Q: What does DFT-PBE give for SnTiS₄ (P-3m1) (at the lattice parameters of HfSnS₄)?
A: The theoretical band gap is 0.4 eV.

Q: What does GW (G₀W₀@PBE) give for PbAl2Te4 (I422)?
A: The theoretical band gap is 1.1 eV.

Q: What does DFT-PBE give for NbTaAlYO₈ (P2) (uniaxial strain ε = +2% along [010])?
A: The theoretical band gap is 3.3 eV.

Task: estimate the DFT-PBE result for MoTiNb₂Ta₂N₆ (P-6).
Answer: theoretical band gap 0.0 eV

Q: What does GW (G₀W₀@PBE) give for InScO3 (P63/mmc)?
A: The theoretical band gap is 3.3 eV.

Q: What does DFT-PBEsol give for Ni₂Fe₃ (C2/m) (uniaxial strain ε = -2.25% along [001])?
A: The theoretical band gap is 0.0 eV.

Task: estimate the PBE0@PBE result for ZnBeSeTe (P3m1) (under biaxial strain of -0.75% in the (0001) plane).
Answer: theoretical band gap 2.8 eV

Task: estimate the MS2 result for HfSi₃C₄ (P-4m2).
Answer: theoretical band gap 0.9 eV

Task: estimate the DFT (LDA) result for Mo₂WS₆ (P3m1).
Answer: theoretical band gap 0.8 eV

In the lab, PbO (P4/nmm) shows a band gap of 1.96 eV (α, direct).
Q: What does HSE06+SOC give for lead(II) oxide (P4/nmm)?
A: The theoretical band gap is 1.9 eV.

Q: What does HSE06@PBE give for LiAgCl2 (R-3m) (+0.8% uniaxial strain along [1-100])?
A: The theoretical band gap is 4.1 eV.

Q: What does r²SCAN0 give for MoWSTe₃ (Imm2) (under biaxial strain of -3% in the (010) plane)?
A: The theoretical band gap is 1.5 eV.

Q: What does DFT (LDA) give for Ru₂SrBaO₆ (Amm2) (under biaxial strain of -0.5% in the (010) plane)?
A: The theoretical band gap is 0.0 eV.

Q: What does PBE+D3(BJ) give for In₈Te₂Se₃S₃ (P3m1) (uniaxial strain ε = -0.8% along [1-100]) (remark: doubtful: the gap is so narrow that the bands may be crossed or inverted)?
A: The theoretical band gap is 0.1 eV.

Q: What does DFT-HSE06 give for SnTiSr₂O₆ (Fm-3m) (pressure: 6 GPa)?
A: The theoretical band gap is 4.9 eV.

Task: estimate the DFT-PBEsol result for Zn4Se3Te (P3m1).
Answer: theoretical band gap 0.5 eV

Task: estimate the HSE03 result for Al₂ScYN₄ (Pmm2) (under biaxial strain of -1% in the (001) plane).
Answer: theoretical band gap 1.6 eV

In the lab, GeO2 (rutile, P42/mnm) at ambient pressure shows a band gap of 4.68 eV (10 K, optical absorption).
Q: What does HSE06@PBE give for rutile germanium dioxide (pressure: 9 GPa)?
A: The theoretical band gap is 3.9 eV.

When unstrained GaAs (F-43m) is measured, the band gap is 1.42 eV (300 K, bulk).
Task: estimate the HSE06@PBE result for zinc blende gallium arsenide (F-43m) (under biaxial strain of -0.8% in the (001) plane).
Answer: theoretical band gap 0.9 eV

Q: What does DFT-PBEsol give for PbGeP₂ (I-42d)?
A: The theoretical band gap is 0.0 eV.

Task: estimate the DFT-PBE result for CdZnS2 (R3m) (+2.25% shear strain between [11-20] and [1-100]).
Answer: theoretical band gap 1.2 eV

Task: estimate the rev-vdW-DF2 result for MoCo2 (Fd-3m) (+2.4% biaxial strain in the (001) plane, other dimensions held).
Answer: theoretical band gap 0.0 eV

Task: estimate the B3LYP result for ordered Mg₀.₂Hg₀.₈S (I-4m2) (at the lattice parameters of CdHg₄S₅).
Answer: theoretical band gap 1.2 eV

In experiments on ZrO2 (P21/c) at ambient pressure, the band gap is 5.5 eV.
Task: estimate the HSE06@PBE result for baddeleyite (zirconia) (pressure: 4 GPa).
Answer: theoretical band gap 5.7 eV